Computed values

formula	symmetry	system	method	remark	result	measured
FeZn	P4/mmm, tetragonal	-	GGA-PBEsol	-	average DOS within approximately ±0.2 eV of the Fermi level 0.477 states/eV per atom; Fermi velocity averaged over the Fermi surface 4.691 10⁵ m/s; spin polarization ratio near the Fermi energy -31.34 %; largest local spin magnetic moment μ_spin 2.339 Bohr magnetons	-
Cd4MnSe4Te	I-4	I substituting for Te, 1 in 4	HISS	-	calculated widest DOS gap near the Fermi level E_F 1.665 eV; largest local spin magnetic moment μ_spin 4.589 Bohr magnetons	-
MnFe6Al5	Cmmm	(010) surface, 12.0 Å film	PBEsol+DMFT	-	long-time d-shell moment in the paramagnet (maximum over sites) 2.201 Bohr magnetons; highest instantaneous on-site magnetic moment of the d electrons 2.739 Bohr magnetons	-
Rh8Pt	-	(110) film, about 11 Å thick ({100} on the underlying cubic axes), with Co for the outermost Rh	GGA-PBEsol	-	net magnetic moment μ 0.77 Bohr magnetons per atom	-
(010)-oriented La₂NiPtO₆ surface	P2₁/c, monoclinic	5.7 Å film	PBEsol+DMFT	-	long-time d-shell moment in the paramagnet (maximum over sites) 1.112 Bohr magnetons; highest instantaneous on-site magnetic moment of the d electrons 1.431 Bohr magnetons	-
Ni₈Sn₂Sb	Immm, orthorhombic	neutral Ni vacancy (10-fold site), 33-atom cell, from the pure elements	r²SCAN	-	formation energy 0.42 eV	-
NbIr3	Pm-3m	-	r²SCAN	-	average DOS within approximately ±0.4 eV of the Fermi level 0.385 states/eV per atom	-
Ni₂Cu₁₃	P-1, triclinic	-	HISS	-	average DOS within approximately ±0.4 eV of the Fermi level 0.246 states/eV per atom	-
ZrFe₃Ge₂	P6₃/mmc, hexagonal	Ru substituting for Fe (14-fold site), 1 in 18	GGA-PBEsol	-	average DOS within approximately ±0.4 eV of the Fermi level 0.681 states/eV per atom; spin polarization ratio near the Fermi energy -12.28 %; total spin magnetic moment of the cell 24.64 Bohr magnetons; largest local spin magnetic moment μ_spin 2.594 Bohr magnetons	-
YSc₂InN₄	Pmmm, orthorhombic	Ga substituting for In, 1 in 4	GGA-PBEsol	-	calculated widest DOS gap near the Fermi level E_F 0.588 eV; calculated gap between the highest occupied and lowest unoccupied levels 0.588 eV	-
HfIrCuAl	F-43m	(110) surface, 8.8 Å film	GGA-PBEsol	-	calculated VBM–CBM gap 0.00 eV	-
(001)-oriented Ti₄SnTe₈ surface	F-43m, cubic	16.9 Å film	DFT-LDA	-	average DOS within approximately ±0.2 eV of the Fermi level 0.657 states/eV per atom; spin polarization ratio near the Fermi energy 27.21 %; largest local spin magnetic moment μ_spin 0.585 Bohr magnetons	-
(010)-oriented Au₃GeSb surface	P-1, triclinic	12.4 Å film	HSEsol	-	work function 4.78 eV	-
HgZn₂Se₂Te	P3m1, trigonal	Fe substituting for Zn (next to 4 Se), 1 in 8	HSE	-	calculated gap between the highest occupied and lowest unoccupied levels 0.982 eV; total spin magnetic moment of the cell 4 Bohr magnetons; largest local spin magnetic moment μ_spin 3.570 Bohr magnetons	-
h-W₂N₃	-	2D form, 1 layer	rVV10	-	enthalpy of formation -0.08 eV/atom	-
L21 MnCo₂Al	-	As substituting for Al, 1 in 8	r²SCAN+rVV10	doubtful: it includes the strain energy of another functional's geometry	substitution energy -0.13 eV	-
SrWO4	C2/c	K substituting for Sr, 1 in 4	HSE	doubtful: it includes the strain energy of another functional's geometry	substitution energy 6.46 eV	-
RbNiC₂N₂Cl	I4/mmm, tetragonal	-	r²SCAN	-	lattice constant a 7.054 Å; c 10.95 Å	-
rhombohedral Bi₂Se₃	R-3m, rhombohedral	-	r²SCAN+D3(BJ)-ATM	-	calculated widest DOS gap near the Fermi level E_F 0.697 eV; calculated gap between the highest occupied and lowest unoccupied levels 0.697 eV	band gap 0.22 eV (rhombohedral tetradymite, 10 K, luminescence)
(100)-oriented Sc₅GeTe₅ surface	C2/m, monoclinic	6.0 Å film	HSE	doubtful: it includes the strain energy of another functional's geometry	surface energy σ 1.02 J/m²	-
(110)-oriented Y₅ScCu₄ surface	P4/mmm, tetragonal	4.8 Å film	r²SCAN	-	average DOS within approximately ±0.2 eV of the Fermi level 1.054 states/eV per atom	-
CuGeAsTe	R3m, rhombohedral	neutral Ge vacancy, 28-atom cell, from the pure elements	HSE	doubtful: it includes the strain energy of another functional's geometry	formation energy 1.63 eV	-
ordered In₀.₄Ga₀.₆P	I-4m2, tetragonal	-	DFT-LDA	-	calculated widest DOS gap near the Fermi level E_F 0.833 eV; calculated gap between the highest occupied and lowest unoccupied levels 0.833 eV	In0.4Ga0.6P (alloy, F-43m): band gap 1.85 eV (approximate, 30-35 nm film made by In ion implantation into GaP(111) and annealing)
ScZrFeSi₂	C2/m, monoclinic	-	r²SCAN+rVV10	-	volume per atom 15.8 Å³/atom	-
MgTiAu4	Cmmm	(010) surface, 12.9 Å film	r²SCAN	doubtful	slab thickness between the outermost nuclei 11.56 Å	-
Li₂AgInCl₆	R3, rhombohedral	neutral native In interstitial, 30-atom cell, from the pure elements	r²SCAN+rVV10	-	formation energy 1.67 eV	-
InVO₄-III	-	-	PBEsol+DMFT	-	long-time d-shell moment in the paramagnet (maximum over sites) 0.000 Bohr magnetons; highest instantaneous on-site magnetic moment of the d electrons 1.478 Bohr magnetons	-
Ga3Al3PAs5	P1	neutral P-on-Al antisite (site 2 of 3), 24-atom cell	HSE	doubtful: the step to a band edge, which was taken from another method's bands, may not hold here	calculated gap between the highest occupied and lowest unoccupied levels 0.000 eV	-
SrMg6Al2	P4/mmm	-	MACE-MPA-0 (machine-learned potential)	-	bulk modulus B_0 37 GPa	-
ordered Ge₀.₄Si₀.₆	I-4m2, tetragonal	neutral native Ge interstitial, 50-atom cell	HSE	-	calculated widest DOS gap near the Fermi level E_F 0.848 eV; calculated gap between the highest occupied and lowest unoccupied levels 0.000 eV	-
SrMg₂Ag₄	I4/mmm, tetragonal	-	r²SCAN	-	volume per atom 21.3 Å³/atom	-
Hg₃As₂Cl₂	P-1, triclinic	neutral Cl vacancy, 35-atom cell	rVV10	doubtful: the moment doesn't fit the electron count, so bands are partly filled on this k-mesh	total spin magnetic moment of the cell 0.500 Bohr magnetons; largest local spin magnetic moment μ_spin 0.168 Bohr magnetons	-